First-principles data

Compound & Space group & Case & Functional & Remark & top zone-centre optical mode [1/cm] & experiment \\
\hline
Li$_2$AuGa & F$\bar{4}$3m, cubic & - & optB88-vdW & without LO-TO splitting & 409 & - \\
beta-GaS & - & - & PBE+D3 & without LO-TO splitting & 365 & highest zone-centre phonon 359.9 cm⁻¹ (β, 298 K, A1g mode, Raman) \\
TaCu & R$\bar{3}$m, rhombohedral & - & EAM (force field) & without LO-TO splitting & 237 & - \\
ordered In$_{0.5}$Ga$_{0.5}$P$_{0.5}$As$_{0.5}$ & P3m1, trigonal & under 4 GPa & PW91 & without LO-TO splitting & 332 & - \\
Li8Te3O & Pm-3m & - & RPBE & without LO-TO splitting & 465 & - \\
AuAgPb6 & R-3m & - & PET-OMat-S (machine-learned potential) & without LO-TO splitting & 79 & - \\
tetragonal BaO$_2$ & - & - & MACE-MPA-0 (machine-learned potential) & without LO-TO splitting & 921 & highest zone-centre phonon 843 cm⁻¹ (powder, Raman) \\
hexagonal-diamond Ge & P63/mmc & +0.5% uniaxial strain along [11-20] & revPBE & without LO-TO splitting & 273 & unstrained Ge (4-layer polytype, P63/mmc): highest zone-centre phonon 299 cm⁻¹ (powder, Raman) \\
cubic double perovskite Ba$_2$YNbO$_6$ & - & - & PBEsol & without LO-TO splitting & 805 & highest zone-centre phonon 806 cm⁻¹ (powder, Raman) \\
ordered Sc$_{0.5}$In$_{0.5}$N & P4/mmm, tetragonal & - & PBEsol & without LO-TO splitting & 507 & - \\
HfSi3C2Ge2 & Cm & - & MACE-MPA-0 (machine-learned potential) & without LO-TO splitting & 697 & - \\
WC-type NbN & - & - & PBE & without LO-TO splitting & 523 & - \\
Ge2SSe & R-3m & - & rev-vdW-DF2 & without LO-TO splitting & 191 & - \\
1T-SnSe$_2$ & P$\bar{3}$m1, trigonal & +2% biaxial (0001) strain at constant perpendicular cell length & PBE+D3(BJ) & without LO-TO splitting & 232 & - \\
YGaN2 & Cm & - & MACE-MPA-0 (machine-learned potential) & without LO-TO splitting & 618 & - \\
TiSiC2 & P63mc & -1% biaxial strain in the (0001) plane & PBE & without LO-TO splitting & 788 & - \\
CaPb$_3$I$_8$ & - & nanosheet, in-plane ε$_{xx}$ = ε$_{yy}$ = +0.75% & PET-MAD-S 1.6 (machine-learned potential) & without LO-TO splitting & 170 & - \\
ordered Hf$_{0.5}$Ti$_{0.5}$C & P4/mmm, tetragonal & - & PET-OMAD-S (machine-learned potential) & without LO-TO splitting & 646 & - \\
NaTl-type LiZn & Fd-3m & - & SevenNet-l3i5 (machine-learned potential) & without LO-TO splitting & 388 & - \\
K$_2$Pb$_2$CS & P3m1, trigonal & - & SevenNet-l3i5 (machine-learned potential) & without LO-TO splitting & 373 & - \\
MgZnTe2 & P3m1 & - & PBEsol & without LO-TO splitting & 262 & - \\
GeSSe & P3m1 & -2.4% biaxial strain in the (0001) plane & PBE+D3 & without LO-TO splitting & 359 & - \\
CsGeI2Br & Pmmm & +2% biaxial strain in the (001) plane, other dimensions held & PBEsol & without LO-TO splitting & 138 & - \\
Zn$_2$HgSeTe$_2$ & I$\bar{4}$m2, tetragonal & - & PBEsol & without LO-TO splitting & 191 & - \\
Hg2ZnSe3 & C2 & - & PET-OMat-S (machine-learned potential) & without LO-TO splitting & 225 & - \\
Na$_4$RuPtSb$_4$ & C2/m, monoclinic & - & MACE-MPA-0 (machine-learned potential) & without LO-TO splitting & 188 & - \\
ordered CuMnAs$_{0.5}$Sb$_{0.5}$ & P4mm, tetragonal & - & PET-OMat-S (machine-learned potential) & without LO-TO splitting & 200 & - \\
Ru$_3$Zr$_2$N$_5$ & R$\bar{3}$m, rhombohedral & - & PET-OMat-S (machine-learned potential) & without LO-TO splitting & 590 & - \\
ordered Zr$_{0.25}$Ti$_{0.75}$O$_2$ & P2/m, monoclinic & (010) plane strained biaxially by -1% & r²SCAN & without LO-TO splitting & 823 & - \\
MgNb$_2$O$_6$ & P4$_2$/mnm, tetragonal & - & SevenNet-0 (machine-learned potential) & without LO-TO splitting & 813 & MgNb2O6 (Pbcn): highest zone-centre phonon 906.8 cm⁻¹ (powder, doped, Raman) \\
Bi$_2$Te$_2$S & - & nanosheet, uniaxial Δa/a$_0$ = +1.2%, with a the shortest lattice vector & PET-OMat-S (machine-learned potential) & without LO-TO splitting & 222 & - \\
NaLuS$_2$ & R$\bar{3}$m, rhombohedral & - & PBEsol & without LO-TO splitting & 283 & - \\